DFT results

ordered Hf0.5Zr0.5O2 (P21/m) by r²SCAN => static dielectric constant κ 7.1; vs experiment: Hf0.5Zr0.5O2 (ferroelectric orthorhombic, Pca21): static permittivity = 40 (film, 10 nm, C-V measurement)
NiAs-type CrTe, (0001) biaxial strain, ε_∥ = -3%, ε_⊥ = 0 by SevenNet-0 (machine-learned potential) => strain energy per atom 13.89 meV/atom, half-trace of the in-plane stress tensor (compression negative) -3.347 GPa
KLaTi2O6 (P4/mmm) by AM05 (remark: doubtful) => hole effective mass m_h* harmonically averaged over directions 1.206 m0
ZnIn2Te4 (I-4) by SevenNet-l3i5+D3(BJ) (machine-learned potential) => volume 32.9 Å³/atom
Ru4Co (R-3m), (0001) plane strained biaxially by -1.2% by GGA-PBE => density of states within about 0.2 eV of the Fermi energy 1.259 states/eV per atom, electron spin polarization in an energy window around E_F -5.99 %, largest atomic spin magnetic moment 1.409 μB, strain energy per atom 8.096 meV/atom, half-trace of the in-plane stress tensor (compression negative) -8.358 GPa
Li2AlPTe (P4/mmm), at the lattice parameters of Li2GaPTe by GGA-PBEsol => mean NN distance 2.553 angstrom, mean distance d_avg of the 4 nearest atoms from the Al site 2.523 angstrom
SrCoPO2 (P4/mmm) by PET-OMat-S (machine-learned potential) => lowest ω_opt(Γ) (< 0 if imaginary) -123.3 cm^-1
CoPd3Ni2 (Amm2), (001) biaxial strain, ε_∥ = +3%, ε_⊥ = 0 by GGA-PBEsol => calculated E_gap 0.00 eV
RbBa2PCl2 (P-6m2) by PBE0 => calculated E_gap 2.63 eV
α-GeSe, (100) plane strained biaxially by -1.6% by DFT-LDA => strain energy per atom 4.486 meV/atom, half-trace of the in-plane stress tensor (compression negative) -1.884 GPa
Mg3SnO4 (Cmmm), at the lattice parameters of Mg3ZnO4 by PBE+D3(BJ) (remark: without LO-TO splitting) => highest optical phonon frequency at Γ 699 cm^-1
CdMgTe2 (P3m1) by GGA-PBE => electron effective mass 0.11 m0